First-principles data

[SevenNet-l3i5 (machine-learned potential)] zinc-blende SiGe in F-43m, neutral Ge vacancy, 32-atom cell, Si-rich: defect formation enthalpy ΔH_f = 2.25 eV
[PBE+D3(BJ)] fcc Ca in Fm-3m, (110) surface, 7.8 Å film: theoretical band gap = 0.00 eV; vs experiment: bulk Ca (Fm-3m): band gap = 0 eV (a metal, no gap)
[rev-vdW-DF2] CdMg4SeTe4 in R-3m, no. 166, neutral Li interstitial, 30-atom host supercell: D(E) averaged from about 0.4 eV below to about 0.4 eV above E_F = 0.070 states/eV per atom
[DFT-PBE] ordered Zr0.5Hf0.5O2 in P-4m2, no. 115: volume per atom = 11.4 Å³/atom
[MACE-MPA-0 (machine-learned potential)] Ba2TiRuO6 in P4/mmm: G_Hill = 79.52 GPa, isotropic Young's modulus in the Voigt–Reuss–Hill (VRH) scheme = 205.1 GPa, C11 = 249.5 GPa, C12 = 121.4 GPa, C13 = 120.0 GPa, C33 = 241.8 GPa
[hybrid DFT (HSE06)] Ag6BiSbSe6 in R3, no. 146 (remark: doubtful: it includes the strain energy of another functional's geometry): enthalpy of mixing ΔH_mix from the R3c end members Ag3SbSe3 and Ag3BiSe3 = -0.245 meV per atom
[DFT-PBE] Ga2SbP in P-4m2: D_calc = 4.821 g/cm³, average nearest-neighbor distance = 2.496 Å, average bond length from Sb to its 4 closest atoms = 2.631 Å, average bond length from P to its 4 closest atoms = 2.451 Å
[DFT (LDA)] Sn3Ge5 in R3m, neutral F interstitial, 32-atom cell: D(E) averaged from about 0.4 eV below to about 0.4 eV above E_F = 0.116 states/eV per atom
[SevenNet-0 (machine-learned potential)] SnSiO4 in P-421m, neutral Sn-on-Si antisite, 24-atom cell, from the pure elements: defect formation enthalpy ΔH_f = 3.32 eV
[DFT-PBEsol] NbW2S3Se3, neutral Se vacancy (next to 3 W) in a sheet, relative to the pure elements, supercell of 27 atoms: defect formation enthalpy ΔH_f = 2.70 eV
[DFT-PBE] RuIn3 in P42/mnm, no. 136, (001) face, 11.1 Å thick film: theoretical band gap = 0.00 eV
[rev-vdW-DF2] δ′-Ti2N in I41/amd, no. 141, (001) face, 8.8 Å thick film (remark: doubtful: it includes the strain energy of another functional's geometry): γ_surf = 2.15 J/m^2